crystal & symmetry & experiment & method & cell volume per atom [Å³/atom] \\
\hline
CsCo2As2 & I4/mmm & - & r2SCAN+rVV10 & 21 \\
TlAuS2 & C2/c & - & DFT-r2SCAN & 28 \\
vanadium monocarbide & P63/mmc & VC (Fm-3m): volume 9.14 Å³/atom (diffraction) & DFT-r2SCAN & 9 \\
S3O4F6 & Cm & - & r2SCAN+D4 & 14 \\